Simulation summary

NbReS4 (space group P-6m2, No. 187), at a pressure of 0.5 GPa; PBE; computed band gap 0.00 eV; vs experiment: NbReS4 (alloy, P-6m2): optical gap 1.03 eV (1 layer, FTIR absorption onset)